## BiIr2O7 (P4122)
r2SCAN+rVV10 results
atomic volume: 12.7 Å³/atom

## L12 Pd3Sn (Pm-3m)
DFT (r2SCAN) results
atomic volume: 16.0 Å³/atom
measured: volume 15.61 Å³/atom (diffraction)

## GaSi5 (Imm2)
DFT (r2SCAN) results
atomic volume: 20.7 Å³/atom

## ZnTi2GeS6 (I41/amd)
DFT (r2SCAN) results
atomic volume: 19.9 Å³/atom